Ba<sub>2</sub>InO<sub>3</sub>Cl in P4/nmm, No. 129 by r²SCAN+rVV10 => computed bandgap energy 2.69 eV
ilmenite-type zinc metatitanate in R-3, No. 148, temperature: 300 by r²SCAN => highest principal lattice thermal conductivity (LTC) at room temperature from an r2SCAN phonon BTE calculation 6.81 W/(m·K), Tr(κ<sub>L</sub>)/3 of the isotopically pure material at room temperature (BTE, r2SCAN functional) 6.50 W/(m·K), Γ<sub>4ph</sub>/Γ<sub>total</sub> of heat-carrying phonons at room temperature (r2SCAN, BTE) 11 %, Λ at κ<sub>cum</sub>/κ<sub>L</sub> = 0.5 (r2SCAN phonon BTE, 300 K) 38.1 nm
HfZrN in Cmmm by r²SCAN => computed bandgap energy 0.00 eV
Hg<sub>3</sub>MoO<sub>6</sub> in R3m, No. 160 by r²SCAN+D4 => volumetric mass density 8.20 g/cc
KBeF3 in Pnma by r²SCAN+rVV10 => frequency of the softest optical mode at the Brillouin-zone center -18 cm^-1, frequency of the highest optical mode at the Γ point (LO–TO splitting included) 1031 cm^-1
Tl<sub>2</sub>PbGeI<sub>6</sub> in R3, No. 146 by optB86b-vdW => net spin moment 0.00 μB per atom
BaSnS<sub>2</sub> in Pmn2<sub>1</sub>, No. 31 by r²SCAN+rVV10 => volume per atom 28.5 Å³ per atom [measured: BaSnS2 (P21/c): volume = 28.57 Å³/atom (diffraction)]
TlInSe<sub>2</sub> (thallium indium selenide) in R-3m, No. 166 by r²SCAN => volumetric mass density 7.27 g/cc, energy above the convex hull of competing phases 25 meV atom⁻¹, atomisation energy per atom 3.04 eV per atom [measured: TlInSe2 (tetragonal, I4/mcm): density = 7.18 g/cm³ (single crystal, 293 K)]
Zr2Se3S in R-3m by derived from G0W0 from r²SCAN (with r²SCAN's spin-orbit coupling added) => computed absolute deviation of the G0W0 bandgap with spin-orbit coupling from 0.8 eV 0.09 eV
ThSeS in P42/mmc by HSE06 => volume per atom 26.4 Å³ per atom
NaSrSb in Pnma, No. 62 by HSE06 => computed E<sub>g</sub>^dir 1.75 eV, volumetric mass density 4.02 g/cc, energy above the convex hull of competing phases 7 meV atom⁻¹
Sr<sub>2</sub>TiGeO<sub>6</sub> in Fm-3m, No. 225 by r²SCAN => computed Kane energy at the minimum direct band gap 0.00 eV
CsCl·3H<sub>2</sub>O in P-6, No. 174 by r²SCAN => volume per atom 17.9 Å³ per atom
ZnSiO<sub>3</sub> (zinc metasilicate) in R-3c, No. 167 by HSE06 => computed E<sub>g</sub>^dir 5.84 eV, volumetric mass density 5.64 g/cc, energy above the convex hull of competing phases 265 meV atom⁻¹ [measured: ZnSiO3 (amorphous): density = 3.86 g/cm³ (glass)]
CaPtIn<sub>2</sub> in Cmcm, No. 63 by r²SCAN, from the optical spectrum => free-carrier plasma frequency ω<sub>p</sub> 4.91 eV
Cu<sub>2</sub>C<sub>6</sub>N<sub>5</sub>H<sub>4</sub>Br in Cc, No. 9 by r²SCAN+rVV10 => maximum Brillouin figure of merit n⁷p²/(ρv) 1640.5 10⁻⁹ m² s/kg, mean refractive index change per unit pressure 44.98 10⁻³ per GPa, maximum stress-optic constant C 25 per TPa, maximum acousto-optic figure of merit M<sub>2</sub> for longitudinal waves 72.38 10⁻¹⁵ s³/kg
Cs2NbO3Cl in P4mm by r²SCAN+rVV10 => net spin moment 0.00 μB per atom
La<sub>5</sub>Pt<sub>2</sub> in C2/c, No. 15 by GGA-PBEsol => volumetric mass density 8.64 g/cc, total density of states (TDOS) at E<sub>F</sub> 1.15 per eV per atom
YAuSn in P63mc by phonons alone in PBEsol, at 300 K => electronic mean free path ℓ at room temperature 28.2 nm
SrH (strontium monohydride) in P4/nmm, No. 129 by phonons alone in r²SCAN, at 300 K => mean free path of conduction electrons at room temperature with the r2SCAN meta-GGA 19.8 nm
BaSm<sub>2</sub>NiO<sub>5</sub> in Immm, No. 71 by r²SCAN (remark: 4f levels left out) => computed E<sub>g</sub>^dir 2.08 eV
orthorhombic indium(II) sulfide by r²SCAN, averaged at 300 K => ⟨m<sub>h</sub>*⟩ 0.41 m_0
BeTiF<sub>6</sub> in Fm-3m, No. 225 by HSE06 => computed bandgap energy 6.43 eV
Li<sub>2</sub>LuSbS<sub>4</sub> in C2, No. 5 by r²SCAN with spin-orbit coupling => r²SCAN single-axis weight of the spin polarisation at the bottom of the conduction band 100 %, r²SCAN spin-splitting energy ΔE at the CBM 258 meV, fraction of the valence-band-edge spin texture along a single axis (r2SCAN) 96 %, VBM spin splitting (r2SCAN) 71 meV, CBM k-linear spin-splitting strength (r2SCAN+SOC) 3.08 eV Å
Na<sub>2</sub>CaTl in P4mm, No. 99 by r²SCAN+rVV10 => flat-surface absorptance averaged over the solar spectrum 22 %, plasmonic FOM (−Re ε/Im ε) at 555 nm 1.55, optical reflectivity at a wavelength of 555 nm 71 %, visible light transmittance of a film 10 nm thick 56 %, ΔR between polarizations at 555 nm 13 points, plasma frequency anisotropy ω<sub>p</sub>,mid/ω<sub>p</sub>,max along the principal axes 0.98
Ni3Sn-type Mg<sub>0.75</sub>Cd<sub>0.25</sub> by r²SCAN => volumetric mass density 3.60 g/cc, energy above the convex hull of competing phases -20 meV atom⁻¹, atomisation energy per atom 1.63 eV per atom, total density of states (TDOS) at E<sub>F</sub> 0.28 per eV per atom
Ti<sub>3</sub>Mo<sub>3</sub>Sn<sub>2</sub> in R32, No. 155 by r²SCAN => net spin moment 0.13 μB per atom
VRh in Cmmm, No. 65 by r²SCAN (remark: the magnetic order is undecided) => net spin moment 0.00 μB per atom
Hg3PbBi in I4mm by r²SCAN+rVV10 => formation enthalpy 0.08 eV per atom
LuCuO<sub>2</sub> in P6<sub>3</sub>/mmc, No. 194 by r²SCAN => formation enthalpy -2.58 eV per atom
ordered SrBeAs<sub>0.5</sub>P<sub>1.5</sub> in Imm2, No. 44 by r²SCAN => computed bandgap energy 0.27 eV
TlLuSe2 in R-3m by r²SCAN+rVV10 => formation enthalpy -1.54 eV per atom